Simulation summary

| crystal | space group | system | theory | remark | cell volume per atom [Å³ per atom] | experiment |
|---|---|---|---|---|---|---|
| Al3Cu3Rh2 | P-62m, #189 | - | r2SCAN meta-GGA | - | 13.5 | - |
| AgLu2C | R-3m, #166 | - | HSE06 hybrid DFT | - | 19.8 | - |
| MnTaBa2O6 | Fm-3m, #225 | - | DFT (PBEsol) | not the ground state | 13.0 | - |
| Al2ZnS4 | P-42m, #111 | - | MACE-MPA-0 (machine-learned potential) | - | 21.1 | Al2ZnS4 (Fd-3m): volume 17.88 Å³/atom (diffraction) |
| Ga3AlAs2Sb2 | P3m1 | -3% biaxial strain in the (11-20) plane | PET-MAD-S 1.6 (machine-learned potential) | - | 24.8 | - |
| Rh2LaP2 | I4/mmm, #139 | - | r2SCAN meta-GGA | - | 17.8 | - |
| Ga2AlCo2 | P-3m1, #164 | - | PET-OMat-S (machine-learned potential) | - | 13.8 | - |
| NaMg4As3 | R-3m | - | mBEEF | - | 22.9 | - |
| Nb2TaAs5 | Cmc2_1, #36 | - | DFT (PBEsol) | - | 18.5 | - |
| BiSb3Te6 | Cm, #8 | - | DFT-LDA | - | 32.0 | - |
| Na2PbGeBr6 | R3 | at 3 GPa | DFT (PBEsol) | - | 27.7 | - |
| TaSi2 | P4/nmm, #129 | - | mBEEF | - | 15.0 | TaSi2 (P6422): volume 14.47 Å³/atom (diffraction) |
| Hg5CdS2Te4 | P3m1, #156 | - | Stillinger-Weber (force field) | - | 30.6 | - |
| LaCu2GaGe | I4mm | - | r2SCAN+SOC | - | 18.2 | - |
| SnPtS2Se2 | Pm, #6 | at a pressure of 6 GPa | HSE06+D3(BJ) | - | 18.7 | - |
| YGeBi | Cmcm | - | DFT (PBEsol) | - | 24.7 | - |